Computed values

Mn7Se8 (space group P-4m2) by r2SCAN (remark: the magnetic order is undecided) -> maximum magnetic moment on an individual atom 4.12 μB, saturation magnetization 0.09 T, absolute value of the spin polarization at E_F 94 %
RuFe17Cu12O40 (space group P-1) by r2SCAN -> maximum magnetic moment on an individual atom 3.75 μB, saturation magnetization 0.00 T, E(lowest non-FM order) − E(FM) -253 meV per magnetic atom
Zn2NiMnHfGe4 (space group P-4m2) by r2SCAN -> maximum magnetic moment on an individual atom 3.30 μB, saturation magnetization 0.00 T, absolute value of the spin polarization at E_F 0.00 %, E(lowest non-FM order) − E(FM) -78 meV per magnetic atom
copper monoxide (space group I4_1/acd) by r2SCAN+U+rVV10 -> maximum magnetic moment on an individual atom 0.64 μB, saturation magnetization 0.00 T, E(lowest non-FM order) − E(FM) -74.2 meV per magnetic atom [measured: CuO (C2/c): ordered moment = 0.68 μB (for Cu, roughly, at a low temperature)]
FeLi2F4 (space group Fdd2) by r2SCAN+U -> maximum magnetic moment on an individual atom 3.44 μB, saturation magnetization 0.00 T, E(lowest non-FM order) − E(FM) -99 meV per magnetic atom
Fe4Lu2GeSiC2 (space group Cm) by r2SCAN -> maximum magnetic moment on an individual atom 2.00 μB, saturation magnetization 0.19 T, absolute value of the spin polarization at E_F 19 %
AlMnLu (space group Imma) by r2SCAN -> maximum magnetic moment on an individual atom 3.66 μB, saturation magnetization 0.00 T, absolute value of the spin polarization at E_F 0.00 %, E(lowest non-FM order) − E(FM) -56.3 meV per magnetic atom
AgFeO4Se (space group P-1) by r2SCAN+U+rVV10 -> maximum magnetic moment on an individual atom 3.92 μB, saturation magnetization 0.00 T
Hf5Fe2Cu (space group Cmcm) by r2SCAN -> maximum magnetic moment on an individual atom 1.77 μB, saturation magnetization 0.00 T, absolute value of the spin polarization at E_F 0.00 %, E(lowest non-FM order) − E(FM) -60.8 meV per magnetic atom
AlFe7 (space group R-3m) by r2SCAN -> maximum magnetic moment on an individual atom 2.80 μB, saturation magnetization 2.20 T, absolute value of the spin polarization at E_F 41 %, E(lowest non-FM order) − E(FM) 144 meV per magnetic atom
Ni3AgNaO8 (space group R-3m) by r2SCAN+U -> maximum magnetic moment on an individual atom 0.72 μB, saturation magnetization 0.00 T, E(lowest non-FM order) − E(FM) -83 meV per magnetic atom
ScMo3Mn8Al6C6 (space group Cm) by r2SCAN (remark: the magnetic order is undecided) -> maximum magnetic moment on an individual atom 2.50 μB, saturation magnetization 0.00 T, absolute value of the spin polarization at E_F 0.00 %, E(lowest non-FM order) − E(FM) -21 meV per magnetic atom